DFT results

In experiments on LaNi2P2 (I4/mmm), the volume is 15.47 Å³/atom (diffraction). r2SCAN gives LaNi2P2 [I4/mmm] a volume of 16.0 Å³/atom. HSE06 gives orthorhombic lead bromide chloride (PbBrCl) [Pnma, no. 62] a theoretical least direct gap of 4.55 eV. r2SCAN gives monoclinic Al3Tc3Ge2Si [C2, no. 5] a formation energy of -0.50 eV/atom. r2SCAN gives NdZnON [P63mc] (remark: 4f moments left out) a net magnetic moment of 0.00 μB/atom. r2SCAN predicts that rhombohedral TbKS2 [R-3m, no. 166] has a mean surface energy of the equilibrium shape of 0.46 J/m², a share of the equilibrium shape on its main form of face of 87 %, a flatness of the equilibrium shape of 1.01, an elongation of the equilibrium shape of 1, a sphericity of the equilibrium shape of 0.83 and a formation energy of a 5 nm particle of -2.081 eV per atom. Experiment gives Pd2Sr (Fd-3m) a volume of 19.97 Å³/atom (diffraction). r2SCAN predicts that C15 Pd2Sr has a volume of 20.2 Å³/atom. PBE predicts that H2N–Si(O)–O–Si–NH2 dimers at −1% strain has a strain and crowding energy of 0.43 eV per dimer and an ionisation energy of 3.90 eV. VASP (LAK) predicts that AlAs on −1.5%-strained Ga3InAs3Sb (anion first, with Al–P pairs) (remark: positive if it keeps its carrier in the second material) has a valence band offset of 0.814 eV and a conduction band offset of 0.549 eV. r2SCAN predicts that the tetragonal Ni2RbAs2(001) surface [I4/mmm, no. 139] (alternative termination, non-spin-polarized) has a surface energy of 0.59 J/m2. r2SCAN+rVV10 predicts that orthorhombic calcium hafnium oxide [Pnma, no. 62] has a density of 7.03 g/cm³, an energy above competing phases of -38 meV/atom and a cohesive energy of 7.20 eV/atom. r2SCAN predicts that orthorhombic Y2Ca5S8 [Immm, no. 71] has a volume of 24.2 Å³/atom. r2SCAN gives trigonal GaV3B5 [P-3m1, no. 164] a net magnetic moment of 0.00 μB/atom. RPBE adsorption energies and vibrations in a desorption rate by detailed balance predicts that the Au3Pd layer on the (111) face of iridium held at 150 °C has a desorption temperature of 186 K. r2SCAN predicts that monoclinic calcium neptunate (CaNpO4) [C2/m, no. 12] has a largest atomic moment of 0.95 μB, a magnetisation of 0.15 T and a lead of parallel spins over the best other order of 4 meV per magnetic atom. HSE06 defect energies in mass action gives GaSe with 10^17.1 cadmium dopant atoms per cubic centimetre, synthesized at 700 °C with the anion share set to 1 a log10 of the holes per cm³ of 15.85, a log10 of the compensating charge per cm³ of 13.99 and a supersaturation of 0.224 eV. HSE06 gives rhombohedral RuBaO5 [R32, no. 155] a theoretical least direct gap of 2.20 eV.